Compound  Symmetry  Case  Theory  Remark  Result  measured
Mn3Pb  P63/mmc  at 2 GPa  PBEsol+DMFT  -  long-time d-shell moment in the paramagnet (maximum over sites) 3.612 Bohr magnetons; largest instantaneous d-shell magnetic moment 3.740 Bohr magnetons  -
CrTe5  Cmcm  -  hybrid DFT (HSE06)  -  total magnetic moment per atom 0.35 μB per atom  -
brannerite-type zinc metavanadate  -  -2% uniaxial strain along [001]  vdW-DF-cx  doubtful  electron band mass 1.56 m₀  -
PdTl2F6  P-3m1  -  DFT (LDA)  without LO-TO splitting  highest Γ-point phonon frequency 573 cm⁻¹  -
CuNCO  P21/m  -0.75% biaxial strain in the (001) plane  HSE06+D3  -  theoretical direct band gap 4.497 eV; strain energy per atom 0.200 meV/atom; average in-plane normal stress (+ tensile, − compressive) -0.139 GPa  -
Y2ZnIn  Imm2  -  DFT (LDA)  -  density of states within about 0.2 eV of the Fermi energy 0.856 states/eV per atom; avg. Fermi velocity v_F 2.780 10⁵ m/s  -
tantalum phosphide  I41md  -1.5% biaxial strain in the (100) plane  hybrid DFT (HSE06)  -  theoretical band-gap energy 0.00 eV  unstrained TaP (I41md): band gap 0 eV (metallic, no gap)
IrNi3Pt6Al2  P3m1  -  AM05  doubtful: it includes the strain energy of another functional's geometry  heat of formation -0.23 eV per atom  -
CdCo3O4  R-3m  -  LDA+U  -  average volume per atom 9.7 Å³/atom  -
Ti5Pb3  P63/mcm  -  vdW-DF  -  theoretical band-gap energy 0.00 eV  -
La4GeAsSe2  P2/m  -  hybrid DFT (HSE06)  doubtful: it includes the strain energy of another functional's geometry  heat of formation -1.88 eV per atom  -
BaSrZn6In  P3m1  -  vdW-DF3-opt1  -  theoretical band-gap energy 0.00 eV  -
Ti3S2Te4  P3m1  -  HSE06+D3(BJ)  doubtful: it includes the strain energy of another functional's geometry  heat of formation -1.04 eV per atom  -
C15H15N3O2  P-1  at 1 GPa  vdW-DF2  -  hole conductivity effective mass (directional harmonic mean) 2.533 m₀  -
AgCuHgGeTe4  P1  -  DFT-PBEsol  -  heat of formation -0.05 eV per atom  -
C4H9Cl2F3O3PSeSb  P21/c  -  optB88-vdW  -  hole conductivity effective mass (directional harmonic mean) 3.298 m₀  -